- Ca2Ga2O5 (Ima2), +1% biaxial strain in the (001) plane: DFT-r2SCAN energy relative to the unstrained cell 1.966 meV/atom, mean in-plane stress, positive in tension 2.871 GPa
- Hf2Zr2Al3 (P6/mmm), +2% biaxial strain in the (0001) plane, other dimensions held: DFT-r2SCAN mean distance to the nearest neighbour 2.822 Å, shortest distance from Al to its first shell of neighbours 2.743 Å, longest distance from Al to its first shell of neighbours 3.138 Å
- ordered Sc0.6In0.2Al0.2N (No. 160), at a pressure of 6 GPa: DFT-PBEsol mean electron mass 0.44 m_e
- C7F9N (No. 43): r2SCAN+D4 volume 12.4 Å³/atom
- InBr (Pm-3m): DFT-HSE06 computed band gap 1.62 eV; vs expt.: InBr (Cmcm): band gap = 2.13 eV (an indirect exciton gap, at 2 K, by wavelength-modulated absorption, on a single crystal)
- MgNbCo2 (Fm-3m): WC volume 13.4 Å³/atom
- Sc2Mo2BC2 (P1): DFT-PBEsol energy of formation -0.40 eV/atom
- AgCo2 (No. 139): DFT-PBEsol elastic constant C12 91.15 GPa, elastic constant C13 144.4 GPa, elastic constant C33 212.0 GPa, elastic constant C44 94.22 GPa, largest spin moment on one atom 1.620 μB, Poisson's ratio (Hill average) 0.315
- CHf2Se MAX phase: PET-MAD-S 1.6 (machine-learned potential) (remark: without LO-TO splitting) top optical phonon 580 cm-1
- MoNb2V (No. 123): DFT-PBEsol volume 15.8 Å³/atom
- ordered In0.8Al0.2P0.2As0.8 (No. 8): DFT-HSE06 computed smallest direct gap 0.959 eV
- CmCl3 (No. 176), shear strain of +2.4% between the [11-20] and [1-100] directions: DFT-PBEsol largest spin moment on one atom 6.672 μB, energy relative to the unstrained cell 0.769 meV/atom, shear stress 0.427 GPa
- ClCrMoS4 (No. 129): rVV10 lowest optical phonon at the zone centre (negative if imaginary) -92.18 cm⁻¹
- BiS3Sb3Te3 (No. 6): evGW0@r2SCAN computed smallest direct gap 0.539 eV
- Ag5CuNi4 (No. 123): DFT-HSE06 density of states within about 0.2 eV of the Fermi level 0.265 states/eV per atom, spin polarisation near the Fermi level -10.73 %, largest spin moment on one atom 0.987 μB
- ordered MgMnS1.5Te0.5 (No. 160): PET-OMat-S (machine-learned potential) shear modulus (Hill average) 16.95 GPa, Young's modulus (Hill average) 45.67 GPa, elastic constant C11 77.99 GPa, elastic constant C12 37.52 GPa, elastic constant C13 34.01 GPa, elastic constant C33 82.07 GPa